ZrTiPb2 (space group Pmma)
functional: PBE
DOS near EF (about ±0.4 eV): 0.650 states/eV per atom

hexagonal LuMn6Sn6 (space group P6/mmm, hexagonal), using the LuRe6Sn6 cell parameters
functional: PBEsol
DOS near EF (about ±0.4 eV): 0.637 states/eV per atom
spin polarization near the Fermi level: -18.66 %
maximum spin magnetic moment on a single atom: 2.433 Bohr magnetons
experimental value: unstrained LuMn6Sn6 (P6/mmm): ordered moment 2.15 μB (for Mn, 2 K, neutron diffraction)

trigonal PbSiCSn (space group P3m1, trigonal), under an applied pressure of 4.5 GPa
functional: PBE
DOS near EF (about ±0.4 eV): 0.339 states/eV per atom

trigonal RuCoNiAl6 (space group P-3m1, trigonal), ordered P-3m1 structure with 33% unlike-atom pairs
functional: SCAN
DOS near EF (about ±0.4 eV): 0.488 states/eV per atom